First-principles data

In2 O3 in Cmc2_1, orthorhombic, +1.5% biaxial strain in the (001) plane by HSE06 → maximum distance from O to its first-shell neighbors 2.103 Å, out-of-plane strain ε_⊥ for the (001) orientation -1.135 %
C9H7As3 in P-1, at 4 GPa by r²SCAN+D3(BJ) → lowest optical phonon frequency at Γ (imaginary shown as negative) 37.10 cm^-1
ordered HfSe1.75Te0.25 in P3m1, trigonal by r²SCAN+D3(BJ) → a-axis lattice constant 3.774 Å, lattice constant c 25.17 Å, density ρ 7.457 g/cm³, mean NN distance 2.684 Å, shortest center-to-vertex distance in the Se coordination polyhedron 2.646 Å, maximum distance from Se to its first-shell neighbors 2.675 Å
B6 Cr1 Nb1 Ta4 in P2/m, monoclinic by PBEsol → lowest optical phonon frequency at Γ (imaginary shown as negative) 134.2 cm^-1
ordered LaNi2Ga0.5Al1.5 in P-4m2, tetragonal by mBEEF → DOS within ~0.2 eV of E_F 0.753 states/eV per atom
BaNiO2 in P3121, on the lattice of BaZnO2 by HSE06 → largest on-site spin moment 1.689 μB
Al2 C1 Mo6 in I4/mmm, tetragonal by PBEsol → density ρ 8.223 g/cm³, mean NN distance 2.225 Å, a-axis lattice constant 6.049 Å, lattice constant c 7.082 Å, average distance from the Mo site to its first coordination shell 2.072 Å
Co3Ni in I4/mmm by MS-B86bl → calculated bandgap 0.00 eV
fct PtFe, +1.6% biaxial strain in the (001) plane, other dimensions held by optB88-vdW (remark: not the ground state) → net magnetization 0.00 Bohr magnetons per atom; vs experiment: unstrained PtFe (P4/mmm): net moment 1.7 μB/atom
Cu1 Fe1 O4 Sr2 in C2/m, monoclinic, at 4.5 GPa by PBEsol → largest on-site spin moment 2.358 μB
Ni1 P1 S3 in C2/m, monoclinic, +3% uniaxial strain along [100] by r²SCAN+rVV10 → calculated lowest direct band-gap energy E_dir 1.567 eV; vs experiment: unstrained Ni1 P1 S3 (C2/m): band gap 1.6 eV
C10H8Br2Cl2As2Pt in P-1, triclinic by r²SCAN+D3(BJ) (remark: doubtful) → harmonic mean of the directional hole effective masses 1.696 m0
YTaGe in P4/nmm by r2SCAN → ΔE_f -0.68 eV per atom
Hf4 Ir1 in Ibam, orthorhombic by PBEsol → DOS within ~0.2 eV of E_F 1.165 states/eV per atom
ordered Ti5Ta0.5Nb0.5 in C2/m, monoclinic by r²SCAN+rVV10 → DOS within ~0.4 eV of E_F 1.442 states/eV per atom
Cu1 F6 Mg1 Na2 in R3, rhombohedral by r2SCAN → calculated bandgap 0.00 eV